Calculated properties

Calculations on cesium rubidium chloride (Cs₂RbCl₃) in I4/mmm, No. 139 with PBE yield a total (electronic + ionic) dielectric constant of 6.7.
With LDA, we obtain for Sc₂V₂GeSi in P4mm, No. 99 (under uniaxial strain of +2% in the [100] direction) a magnetic moment per atom of 0.00 μB/atom.
Calculations on yttrium scandium indium nitride (Y₂ScInN₄) in Cm, No. 8 (ε_biax = -2% in the (001) plane) with PBEsol yield a total (electronic + ionic) dielectric constant of 47.6.
With LDA, we obtain for titanium tungsten zirconium silicide (TiW₂ZrSi₄) in Pmm2, No. 25 a density of 8.522 g/cm³, an avg. NN distance rNN of 2.568 Å, a lattice parameter a of 2.967 Å, a unit cell dimension b of 7.949 Å, a unit cell dimension c of 5.114 Å and a mean distance between the zirconium site and the 12 closest atoms of 2.841 Å.
With PBEsol, we obtain for intermetallic MnFeCoNi in Pmm2, No. 25 (under uniaxial strain of +1.6% in the [100] direction) a theoretical band gap of 0.00 eV.
With vdW-DF-cx, we obtain for hafnium vanadium oxide (HfVO₄) in R3̄m, No. 166 an electronic DOS in a window of about ±0.2 eV centered on the Fermi energy of 0.495 states/eV per atom, a spin polarisation near the Fermi level of 100 % and a largest on-site spin moment of 1.076 μB.
With HSEsol, we obtain for a two-dimensional structure of BiSb₃Te₆ (in-plane εxx = εyy = +2%) an ionization potential (IP) of 5.62 eV.
Experiment gives La2Cu9Mn3P7 (P-6) a volume of 14.97 Å³/atom (173 K, diffraction). With PBE, we obtain for lanthanum copper manganese phosphide (La₂Cu₉Mn₃P₇) in Pm, No. 6 an atomic volume of 14.8 Å^3/atom.
Calculations on PbSi2 in I4/mmm with PBEsol yield a theoretical band gap of 0.00 eV.
Calculations on aluminum tantalum carbide (Al₄Ta₃C₆) in R3̄m, No. 166 with PBE+rVV10L (remark: doubtful: it includes the strain energy of another functional's geometry) yield an enthalpy of formation of -0.32 eV atom⁻¹.
With PBE, we obtain for LaLuTi2O6 in P4/mmm a density of 7.043 g/cm³, an avg. NN distance rNN of 2.099 Å, a lattice parameter a of 3.908 Å, a unit cell dimension c of 7.807 Å and a mean distance between the lutetium site and the 12 closest atoms of 2.712 Å.
With SevenNet-l3i5 (machine-learned potential), we obtain for Al₂PAs in R3m, No. 160 an atomic volume of 22.0 Å^3/atom.